## rhombohedral Au-Ag compound AuAg [R3̄m, no. 166], initial space group R3̄m
SCAN results
remark: doubtful: it includes the strain energy of another functional's geometry
ΔEf: -0.03 eV/atom
measured: Ag0.5Au0.5 (alloy, Fm-3m): formation enthalpy -0.95 kcal/mol (solid solution)

## tetragonal barium aluminum titanium oxide (BaAl₂TiO₆) [P4/mmm, no. 123]
MACE-MPA-0 (machine-learned potential) results
remark: without LO-TO splitting
ω_max(Γ): 895 1/cm

## orthorhombic ordered Na₀.₅Li₀.₅C [Imm2, no. 44], +2% biaxial strain parallel to (010)
PBE results
effective mass of electrons: 0.80 m_e

## monoclinic PtPd₃Ge₂Si₂ [Pm, no. 6], +6.75% [010]/[001] shear strain
optB88-vdW results
mean density of states in a window of roughly ±0.2 eV centred on EF: 0.285 states/eV per atom
ΔE vs. the undeformed cell: 14.56 meV atom⁻¹
shearing stress (τ): 4.191 GPa

## BiNbO4 [P-4m2]
PBE results
ΔEf: -1.89 eV/atom

## TaCu [Pm-3m], started as CsCl type
PET-OMat-S (machine-learned potential) results
ΔEf: 0.19 eV/atom

## SrCo2Ge2 [I4/mmm]
LDA results
mean density of states in a window of roughly ±0.2 eV centred on EF: 0.469 states/eV per atom

## WPCl, sheet
PBE results
remark: doubtful
E_vac − E_VBM: 6.29 eV

## MgNi6O8 [P-1]
r²SCAN results
magnetization M: 0.13 Bohr magnetons per atom

## Mo4FeNiB4 [C2/m]
SevenNet-l3i5 (machine-learned potential) results
bulk modulus: 302 GPa

## Bi4AsO4Br [C2/m]
PBE results
shortest center-to-vertex distance in the Br coordination polyhedron: 3.370 angstrom
largest Br–ligand distance in the first coordination shell: 4.260 angstrom

## trigonal ordered CdS₀.₅Se₀.₅ [P3m1, no. 156], +1.5% [0001] uniaxial strain
PBE results
remark: without LO-TO splitting
ω_max(Γ): 244 1/cm

## orthorhombic potassium lithium vanadium sulfide (K₂LiVS₄) [Fddd, no. 70]
PBEsol results
effective mass of electrons: 1.59 m_e

## Li13Sn5 [P-3m1], at 3 GPa
r²SCAN results
atomic volume: 16.6 Å^3/atom
measured: Li13Sn5 (P-3m1) at ambient pressure: volume 18.20 Å³/atom (diffraction)

## LiInO2 [P4/mmm], at 5 GPa
rev-vdW-DF2 results
mean density of states in a window of roughly ±0.2 eV centred on EF: 0.081 states/eV per atom

## orthorhombic ordered In₀.₄Al₀.₆P₀.₄As₀.₆ [Imm2, no. 44]
revTPSS results
remark: doubtful
effective mass of electrons: 0.13 m_e

## tetragonal Hf-Ru-Ni compound Hf₂RuNi [P4/mmm, no. 123], -1% biaxial strain parallel to (001)
PET-OMAD-S (machine-learned potential) results
ΔE vs. the undeformed cell: 2.581 meV atom⁻¹
average in-plane stress (σxx + σyy)/2 (tensile > 0): -2.639 GPa

## tetragonal lead tin titanium oxide (Pb₂SnTiO₆) [P4mm, no. 99]
PBE0 results
computed minimum direct band gap: 4.057 eV

## cubic strontium magnesium iridium oxide (Sr₂MgIrO₆) [Fm3̄m, no. 225]
PBE results
cell length a: 7.955 angstrom
crystallographic density Dx: 6.434 g/cc
mean NN distance: 2.126 angstrom

## tetragonal Fe-Pd compound Fe₂Pd₃ [I4/mmm, no. 139], in the unit cell of Fe₂Co₃
PBE results
mean density of states in a window of roughly ±0.2 eV centred on EF: 0.971 states/eV per atom
spin polarization near the Fermi level: -64.90 %
maximum site-projected spin moment: 2.833 μ_B

## rhombohedral ordered In₀.₂Al₀.₈P [R3m, no. 160], -3% strain along [0001], no Poisson relaxation
PBE results
mh* (harmonic average over directions): 0.388 m_e
ΔE vs. the undeformed cell: 9.802 meV atom⁻¹
tension-positive uniaxial stress: -4.817 GPa

## hexagonal ordered Ta₀.₅Nb₀.₅S₂ [P6̄m2, no. 187], (0001) biaxial strain, ε∥ = +2.4%, ε⊥ = 0
rVV10 results
wavenumber of the lowest-lying optical phonon at the Brillouin zone centre (negative if imaginary): 26.57 1/cm

## monoclinic Pb₂P₂S₇ [C2, no. 5], +1% [001] uniaxial strain
PBEsol results
largest P–ligand distance in the first coordination shell: 2.153 angstrom
mean transverse strain ε_trans: -0.464 %

## cubic Ru-Ti compound RuTi [Pm3̄m, no. 221], in the unit cell of RuAl
revPBE+SOC results
mean density of states in a window of roughly ±0.2 eV centred on EF: 0.251 states/eV per atom
average vF: 7.845 10⁵ m/s